DFT results

## Ni₁₅VSi₈O₃₂ (Cm, no. 8)
r2SCAN+U results
theoretical band gap: 1.5 eV

## NaCaSbO4 (P4122)
HSE06 hybrid DFT results
theoretical band gap: 4.5 eV

## Y₂BiO₃Cl₃ (P2₁/m, no. 11)
PBE0 results
theoretical band gap: 6.1 eV

## Gd₄LuSc₃O₁₂ (P1̄, no. 2)
HSE06 hybrid DFT results
theoretical band gap: 5.5 eV

## Sr2Al2C2O (R-3m)
DD-r2SCANH with spin-orbit coupling results
theoretical band gap: 1.8 eV

## BaCdOTe (R3m, no. 160)
HSE06+D3 results
theoretical band gap: 2.6 eV

## Rb₄CaBiI₃ (P4/nmm, no. 129)
r2SCAN+rVV10 results
theoretical band gap: 1.6 eV

## CuAlMo₂O₈ (P1̄, no. 2)
r2SCAN meta-GGA results
theoretical band gap: 2.7 eV

## chalcopyrite ZnGeP2 (I-42d)
HSE06 hybrid DFT results
theoretical band gap: 1.9 eV
experiment: band gap 2.0 eV (single crystal, absorption edge and electroreflectance)

## Mg4GeS2 (Fd-3m)
HSE06 hybrid DFT results
theoretical band gap: 1.6 eV

## Y₃SbO₆ (Ibca, no. 73)
HSE06 hybrid DFT results
theoretical band gap: 3.2 eV

## RbMo2O4 (C2/c)
HSE06 hybrid DFT results
theoretical band gap: 1.0 eV

## Mg₆Pd₅HfBr₃₆ (P321, no. 150)
r2SCAN meta-GGA results
theoretical band gap: 1.4 eV

## CuAl₅O₉ (P321, no. 150)
HSE06 hybrid DFT results
theoretical band gap: 2.8 eV

## RbLi₂Bi₂SbTe₃Se₃ (C2/m, no. 12)
HSE06 hybrid DFT results
theoretical band gap: 1.5 eV

## CaAl₂C₂ (P3̄m1, no. 164)
evGW0 results
theoretical band gap: 2.0 eV

## Hf13C8N3S3 (P3m1)
r2SCAN meta-GGA results
theoretical band gap: 0.0 eV

## PtGe₂O₆ (P4₂/mnm, no. 136)
evGW0 results
theoretical band gap: 3.9 eV

## Zn₇Ge(SH)₁₂Cl₄ (C2, no. 5)
r2SCAN meta-GGA results
theoretical band gap: 3.6 eV

## YIr2O6 (P-31m)
HSE06 hybrid DFT results
theoretical band gap: 0.8 eV

## BeAl₂Si₃₄C₃₆ (Cm, no. 8)
HSE06 hybrid DFT results
theoretical band gap: 3.0 eV

## Cs₄Nb₄Mo₃O₁₄ (P6̄, no. 174)
HSE06 hybrid DFT results
theoretical band gap: 1.8 eV

## ZnV₂O₆ (Cmce, no. 64)
r2SCAN meta-GGA results
theoretical band gap: 2.6 eV
experiment: ZnV2O6 (C2/m): band gap 2.09 eV (powder, diffuse reflectance)

## Ca₃C₃Se (P6̄m2, no. 187)
HSE06 hybrid DFT results
theoretical band gap: 1.9 eV